crystal & space group & case & experiment & method & volume [Å3/atom] \\
\hline
Ge3Se4O2 & P1 & - & - & LDA & 21.6 \\
lead titanate (PbTiO3) & R3m & - & PbTiO3 (P4mm): volume 12.63 Å³/atom (diffraction) & rMS-RPBEl & 12.8 \\
BSi2As & I-42d & - & - & r²SCAN & 16.2 \\
KCs3S2 & P-4m2 & - & - & PBEsol & 40.8 \\
Zr2SnN & R3m & - & - & PBEsol & 16.9 \\
Au2CdSnTe4 & I-42m & - & - & OFR2 & 32.5 \\
AuLuGe & P6_3mc & under uniaxial strain of -1% in the [1-100] direction & unstrained AuLuGe (P63mc): volume 19.68 Å³/atom (diffraction) & r²SCAN & 19.9 \\
Ge4SSe2Te & Cmmm & - & - & PBEsol & 21.8 \\
CdHe2HfF6 & Fm-3m & - & - & SevenNet-l3i5 (machine-learned potential) & 15.4 \\
Hg3MgS2Te2 & R3m & - & - & r2SCAN+rVV10 & 29.6 \\
Fe7Ga & I4/mmm & -1.5% biaxial strain in the (110) plane & - & MACE-MPA-0 (machine-learned potential) & 12.0 \\
W3MoV6 & Amm2 & - & - & HSEsol & 13.7 \\
AlZnPdRh & P4mm & - & - & LDA & 13.2 \\
gold (Au) & - & - & volume 16.88 Å³/atom (293 K, diffraction) & PET-OMAD-S (machine-learned potential) & 16.9 \\
RuNb2 & P-3m1 & pressurized to 8 GPa & - & r²SCAN & 15.8 \\
SnSc4C2Sb & P-6m2 & - & - & LDA & 17.1 \\
GaIn3N3Sb & Pmm2 & - & - & r2SCAN+SOC & 17.7 \\
Sn2Ag & Pnnm & - & - & HSE06 & 25.6 \\
Cd4Mg2TeSSe4 & C2/m & biaxially strained by -1.5% in the (001) plane & - & r²SCAN & 22.3 \\
CsCl-type strontium oxide & - & - & SrO (Fm-3m): volume 17.19 Å³/atom (298 K, diffraction) & rigid-ion Morse (force field) & 14.9 \\
Nb2InAlO8 & Cm & - & - & PET-OMAD-S (machine-learned potential) & 13.1 \\
L21 AlFeCo2 & - & under uniaxial strain of +1.5% in the [111] direction & - & r²SCAN & 11.4 \\
K3P & P63/mmc & - & - & PET-OMAD-S (machine-learned potential) & 34.1 \\
Ba2ScSbO6 & Fm-3m & - & - & r²SCAN & 13.9 \\
GaZnAgSe3 & Cm & - & - & OFR2 & 23.6 \\
gamma-CuTi & P4/nmm & biaxially strained by +1.2% in the (100) plane & unstrained CuTi (P4/nmm): volume 14.22 Å³/atom (diffraction) & r2SCAN+D3(BJ)-ATM & 14.1 \\
Ga3PdSr2 & Pmm2 & - & - & PET-OMAD-S (machine-learned potential) & 24.5 \\
AuSrSi & P6_3/mmc & - & - & WC & 24.0 \\
GaIn2PdIr2 & I4mm & - & - & MS0 & 15.8 \\
Cu2C & Fm-3m & - & - & MS2 & 10.0 \\
AgCoSc2 & P4/mmm & pressurized to 1.5 GPa & - & HSE06 & 18.1 \\
Ru3LuB2 & P6/mmm & - & volume 12.88 Å³/atom (diffraction) & HSE06 & 12.7 \\